Formula & Space group & System & Theory & Remark & Result & measured \\
\hline
TaNbP2 & P4/mmm & - & PET-OMat-S (machine-learned potential) & - & lowest optical phonon frequency at Γ (imaginary shown as negative) -157.6 cm-1 & - \\
AlGaPSb & R3m, no. 160 & -3% equibiaxial strain in (10-10) & DFT-PBEsol & - & lowest optical phonon frequency at Γ (imaginary shown as negative) 51.15 cm-1 & - \\
Co3Fe4 & R3, no. 146 & - & SevenNet-l3i5 (machine-learned potential) & - & lowest optical phonon frequency at Γ (imaginary shown as negative) 127.2 cm-1 & - \\
AlScMgO4 & R3m, no. 160 & +1% equibiaxial strain in (0001) & DFT-PBE & - & lowest optical phonon frequency at Γ (imaginary shown as negative) 139.8 cm-1; orientationally averaged electronic relative permittivity εr,∞ 3.671; static refractive index n(0) averaged over directions 1.916; Δn (ne − no) -0.119 & unstrained AlScMgO4 (YbFe2O4 type, R-3m): refractive index = 1.8237 (single crystal, at 900 nm, in the basal plane, variable angle spectroscopic ellipsometry) \\
AlScN2 & P3m1, no. 156 & +3% equibiaxial strain in (0001) & DFT-PBE & - & lowest optical phonon frequency at Γ (imaginary shown as negative) 228.9 cm-1; orientationally averaged electronic relative permittivity εr,∞ 5.966 & - \\
ZnLiAsO4 & I-4, no. 82 & - & PET-OMat-S (machine-learned potential) & - & lowest optical phonon frequency at Γ (imaginary shown as negative) 157.7 cm-1 & - \\
Al2NP & R3m, no. 160 & - & PET-MAD-S 1.6 (machine-learned potential) & - & lowest optical phonon frequency at Γ (imaginary shown as negative) 166.1 cm-1 & - \\
InScYN3 & P3m1, no. 156 & - & MACE-MPA-0 (machine-learned potential) & - & lowest optical phonon frequency at Γ (imaginary shown as negative) 63.21 cm-1 & - \\
indium nitride (InN) & - & - & PBEsol+D3(BJ) & - & lowest optical phonon frequency at Γ (imaginary shown as negative) 79.80 cm-1 & - \\
LaLi4Rb & P6/mmm, no. 191 & -1% [0001] uniaxial strain & DFT-PBEsol & doubtful & lowest optical phonon frequency at Γ (imaginary shown as negative) -41.30 cm-1 & - \\
Cu3Au-type Cu3Pd & - & - & DFT (LDA) & - & lowest optical phonon frequency at Γ (imaginary shown as negative) 159.6 cm-1 & - \\
CaCu5-type Cu5Sr & - & -1% equibiaxial strain in (0001) & DFT-PBEsol & - & lowest optical phonon frequency at Γ (imaginary shown as negative) 83.64 cm-1 & - \\
MoWS4 & - & 2D slab, biaxially strained in plane by +1.5% & PET-OMAD-S (machine-learned potential) & - & lowest optical phonon frequency at Γ (imaginary shown as negative) 139.1 cm-1 & - \\
half-Heusler titanium cobalt antimonide & - & - & DFT-PBEsol & - & lowest optical phonon frequency at Γ (imaginary shown as negative) 238.6 cm-1; orientationally averaged electronic relative permittivity εr,∞ 19.83; static refractive index n(0) averaged over directions 4.453; Δn (ne − no) 0.000 & - \\
GeBi2Te4 & - & sheet & MACE-MPA-0 (machine-learned potential) & - & lowest optical phonon frequency at Γ (imaginary shown as negative) 25.50 cm-1 & - \\
cubic potassium borohydride & F-43m, no. 216 & -2% [110] uniaxial strain & DFT-PBE & - & lowest optical phonon frequency at Γ (imaginary shown as negative) 159.7 cm-1; orientationally averaged electronic relative permittivity εr,∞ 2.308; static refractive index n(0) averaged over directions 1.519 & unstrained KBH4 (cubic, F-43m): refractive index = 1.494 (at 589 nm) \\